{"compound": "CaBiSe3", "space_group": "C2/m, no. 12", "method": "PET-OMAD-S (machine-learned potential)", "remark": "without LO-TO splitting", "highest zone-center phonon [cm⁻¹]": 209}
{"compound": "Sb2GeS", "space_group": "I-42d, no. 122", "method": "BEEF-vdW", "formation energy [eV per atom]": 0.25}
{"compound": "LaYBi2", "space_group": "R-3m, no. 166", "method": "mBEEF", "computed band gap [eV]": 0.00}
{"compound": "In6Si5", "space_group": "R-3c", "method": "PET-MAD-S 1.6 (machine-learned potential)", "volume [Å³ per atom]": 24.0}
{"compound": "Ra2YPO6", "space_group": "Fm-3m", "method": "r2SCAN", "formation energy [eV per atom]": -2.90}
{"compound": "metacinnabar (HgS)", "system": "-1% uniaxial strain along [001]", "method": "r2SCAN", "energy relative to the unstrained cell [meV/atom]": 0.147, "uniaxial stress, positive in tension [GPa]": -0.190}
{"compound": "BaNiSn3", "space_group": "I4mm, no. 107", "system": "+1% biaxial strain in the (001) plane", "method": "r2SCAN", "lattice constant a [Å]": 4.878, "lattice constant c [Å]": 10.90, "density [g/cm³]": 7.067, "mean distance to the nearest neighbour [Å]": 2.778, "shortest distance from Ni to its first shell of neighbours [Å]": 2.551, "longest distance from Ni to its first shell of neighbours [Å]": 2.624, "measured": "unstrained BaNiSn3 (I4mm): a = 4.82 Å (single crystal, single-crystal X-ray diffraction)"}
{"compound": "Cs2CaH2F2", "space_group": "I4/mmm, no. 139", "system": "at 1 GPa", "method": "r2SCAN", "computed smallest direct gap [eV]": 3.954}
{"compound": "InAl2P3", "space_group": "P3m1", "system": "-0.5% biaxial strain in the (0001) plane", "method": "PBEsol", "volume [Å³ per atom]": 21.8}
{"compound": "Li4AuNI2", "space_group": "Immm, no. 71", "method": "r2SCAN", "remark": "doubtful", "hole mass (harmonic mean over directions) [m_e]": 0.805}
{"compound": "ZnIn4P4S", "space_group": "R3m, no. 160", "method": "PBEsol", "elastic constant C13 [GPa]": 38.58, "elastic constant C33 [GPa]": 123.6, "elastic constant C44 [GPa]": 27.33, "Poisson's ratio (Hill average)": 0.297, "longitudinal speed of sound in a polycrystal [km/s]": 4.831, "transverse speed of sound in a polycrystal [km/s]": 2.595}
{"compound": "AgRhCuSi", "space_group": "F-43m, no. 216", "method": "PBEsol", "density of states within about 0.2 eV of the Fermi level [states/eV per atom]": 0.461, "mean Fermi velocity [10⁵ m/s]": 7.143, "shear modulus (Hill average) [GPa]": 27.76, "Young's modulus (Hill average) [GPa]": 79.41, "elastic constant C11 [GPa]": 197.0, "elastic constant C12 [GPa]": 186.3}
{"compound": "TlPS2Se2", "space_group": "P1, no. 1", "method": "r2SCAN+SOC", "volume [Å³ per atom]": 27.6}
{"compound": "Ti3Pt3GeSi2", "space_group": "Imm2", "method": "PBEsol", "remark": "doubtful", "mean electronic relative permittivity": 18.35, "long-wavelength refractive index (mean over directions)": 4.284}
{"compound": "cubic Sr2Si", "space_group": "Fm-3m, no. 225", "method": "PBEsol", "volume [Å³ per atom]": 35.8, "measured": "Sr2Si (Pnma): volume = 33.35 Å³/atom (diffraction)"}
{"compound": "Mo3Nb3Pt2", "space_group": "R32", "method": "r2SCAN", "remark": "doubtful", "resistivity from phonons at 300 K (in the basal plane) [μΩ cm]": 177.9, "resistivity from phonons at 300 K (along c) [μΩ cm]": 197.2, "electron-phonon coupling constant λ": 1.514, "electrons' mean free path at 300 K [nm]": 0.862}
{"compound": "Fe5Si", "space_group": "Cmmm, no. 65", "method": "TM", "remark": "doubtful: it includes the strain energy of another functional's geometry", "formation energy [eV per atom]": -0.20}
{"compound": "ordered Sc0.25In0.25Al0.5N", "space_group": "R-3m, no. 166", "system": "at 5 GPa", "method": "PBEsol", "volume [Å³ per atom]": 9.9}
{"compound": "Al4AsTe3", "space_group": "I4/mmm", "method": "r2SCAN", "density [g/cm³]": 5.059, "mean distance to the nearest neighbour [Å]": 2.751, "lattice constant a [Å]": 5.679, "lattice constant c [Å]": 11.51, "mean distance from the Te site to its 6 nearest neighbours [Å]": 2.890}
{"compound": "Li3ReO4", "space_group": "I-42m, no. 121", "method": "HSE06", "lattice constant a [Å]": 5.017, "lattice constant c [Å]": 6.925, "density [g/cm³]": 5.164, "mean distance to the nearest neighbour [Å]": 1.896, "shortest distance from Li to its first shell of neighbours [Å]": 1.971, "longest distance from Li to its first shell of neighbours [Å]": 2.080}
{"compound": "AgRhCo4Al6", "space_group": "I4/mmm, no. 139", "method": "PET-OMat-S (machine-learned potential)", "shear modulus (Hill average) [GPa]": 73.23, "Young's modulus (Hill average) [GPa]": 190.6, "highest zone-centre vibration of the computed cell [cm⁻¹]": 363.8, "energy of mixing from RhCo2Al3 and AgCo2Al3 in the P4/mmm structure [meV/atom]": 24.30, "Poisson's ratio (Hill average)": 0.301, "longitudinal speed of sound in a polycrystal [km/s]": 6.234}
{"compound": "ordered Cs0.5RbNa1.5Sb", "space_group": "R-3m, no. 166", "method": "r2SCANh", "computed smallest direct gap [eV]": 1.169}
{"compound": "CaAgAs", "space_group": "I4/mmm, no. 139", "method": "HSE06", "lowest optical phonon at the zone centre (negative if imaginary) [cm⁻¹]": 71.76}
{"compound": "HfRuRh2B", "space_group": "P4/mmm, no. 123", "method": "PBEsol", "phonon-limited resistivity at 300 K [μΩ cm]": 32.3}
{"compound": "TiIn", "space_group": "Pmma", "system": "on the lattice of TiAl", "method": "LDA", "computed band gap [eV]": 0.00}
{"compound": "double perovskite NaLa2TaO6", "system": "-2.4% biaxial strain in the (010) plane, other dimensions held", "method": "CHGNet 0.3.0 (machine-learned potential)", "energy relative to the unstrained cell [meV/atom]": 10.90, "mean in-plane stress, positive in tension [GPa]": -5.507}
{"compound": "TiMo3Si2C6", "space_group": "P3m1, no. 156", "system": "+1.5% uniaxial strain along [0001]", "method": "PBEsol", "lowest optical phonon at the zone centre (negative if imaginary) [cm⁻¹]": 43.41}
{"compound": "K2CdBr4", "space_group": "C2/m, no. 12", "method": "r2SCAN", "electron effective mass [electron masses]": 0.37}
{"compound": "CdSnF6", "space_group": "Fm-3m, no. 225", "method": "LAK", "formation energy [eV per atom]": -2.77}
{"compound": "PbZn4Se5", "space_group": "Imm2, no. 44", "method": "r2SCAN", "density [g/cm³]": 5.658, "mean distance to the nearest neighbour [Å]": 2.499, "lattice constant a [Å]": 4.062, "lattice constant b [Å]": 21.58, "lattice constant c [Å]": 5.782, "mean distance from the Zn site to its 4 nearest neighbours [Å]": 2.470}
{"compound": "RuAgCu2", "space_group": "Pmm2, no. 25", "method": "PET-OMAD-S (machine-learned potential)", "lowest optical phonon at the zone centre (negative if imaginary) [cm⁻¹]": 76.71}
{"compound": "ordered RbSnP0.5Sb0.5", "space_group": "P3m1, no. 156", "method": "HSE12", "computed smallest direct gap [eV]": 0.865}